Computed values

1. Nb5Co3 [P4/mmm]: r²SCAN shear modulus 55 GPa, Young's modulus 151 GPa
2. rhombohedral CuO [R-3c]: r2SCAN+U shear modulus 36 GPa, Young's modulus 99 GPa; vs lab value: CuO (C2/c): shear modulus 47 GPa (polycrystal, measured elastic data extrapolated to full density), Young's modulus 125 GPa (polycrystal, measured elastic data extrapolated to full density)
3. Fe3MoO6 [Cm]: r2SCAN+U shear modulus 55 GPa, Young's modulus 147 GPa
4. rhombohedral Cs4CdSbAs [R3m]: r²SCAN shear modulus 5 GPa, Young's modulus 12 GPa
5. orthorhombic Bi4O7 [Cmcm]: r²SCAN shear modulus 59 GPa, Young's modulus 152 GPa
6. monoclinic Y2Be2[B2O6(OH)](OH)3 [P21]: r2SCAN+rVV10 shear modulus 93 GPa, Young's modulus 232 GPa
7. cubic Ti4FeCo [F-43m]: r²SCAN shear modulus 51 GPa, Young's modulus 135 GPa
8. orthorhombic MnBe3 [Pmmn]: r²SCAN shear modulus 134 GPa, Young's modulus 286 GPa
9. monoclinic CaMg4Te5 [C2/m]: r2SCAN+rVV10 shear modulus 32 GPa, Young's modulus 78 GPa
10. tetragonal NbRh4Si2 [P42/mnm]: r²SCAN shear modulus 61 GPa, Young's modulus 169 GPa
11. Laves phase Mg2Cu3Si: r²SCAN shear modulus 73 GPa, Young's modulus 179 GPa
12. TaMoO4 [I41md]: r²SCAN shear modulus 81 GPa, Young's modulus 218 GPa
13. tetragonal VMn7C [P4/mmm]: r²SCAN shear modulus 71 GPa, Young's modulus 175 GPa
14. cubic V4Fe8Ga3Si [Pm-3m]: r²SCAN shear modulus 103 GPa, Young's modulus 254 GPa
15. orthorhombic Hf6CrMn3Ga2N2 [Imma]: r²SCAN shear modulus 107 GPa, Young's modulus 258 GPa
16. orthorhombic Cs2Se [Pnma]: r²SCAN shear modulus 5 GPa, Young's modulus 14 GPa
17. hexagonal V3Se4 [P63/m]: r²SCAN shear modulus 37 GPa, Young's modulus 88 GPa
18. tetragonal Fe3CoAl4 [P4/mmm]: r²SCAN shear modulus 95 GPa, Young's modulus 233 GPa
19. tetragonal W4CrSi3 [I4/mcm]: r²SCAN shear modulus 139 GPa, Young's modulus 353 GPa
20. tetragonal K3V2O6 [I4/mmm]: r2SCAN+U shear modulus 38 GPa, Young's modulus 97 GPa
21. Cd2Zn3Se5 [I-4m2]: r²SCAN shear modulus 22 GPa, Young's modulus 59 GPa
22. Mn4Cu2AlGe [I4mm]: r²SCAN shear modulus 47 GPa, Young's modulus 122 GPa
23. rhombohedral Ag2BiIO6 [R3]: r2SCAN+rVV10 shear modulus 12 GPa, Young's modulus 33 GPa
24. trigonal CaMgBe4P4 [P-3m1]: r²SCAN shear modulus 64 GPa, Young's modulus 156 GPa
25. tetragonal FeAg [P4/mmm]: r²SCAN shear modulus 48 GPa, Young's modulus 127 GPa
26. triclinic CuCd3(O2)4 [P-1]: r2SCAN+U shear modulus 28 GPa, Young's modulus 78 GPa
27. ZrRe4B5 [Cmcm]: r²SCAN shear modulus 112 GPa, Young's modulus 299 GPa
28. tetragonal Co2B [I4/mcm]: r²SCAN shear modulus 133.6 GPa, Young's modulus 346 GPa
29. cubic Hf2Ir6B [Fm-3m]: r²SCAN shear modulus 161 GPa, Young's modulus 410 GPa
30. Ta2ReOs [Fm-3m]: r²SCAN shear modulus 141 GPa, Young's modulus 367 GPa
31. tetragonal Be6SiC4 [P-4m2]: r²SCAN shear modulus 234 GPa, Young's modulus 512 GPa
32. trigonal ZrBe2C2 [P-3m1]: r²SCAN shear modulus 201 GPa, Young's modulus 460 GPa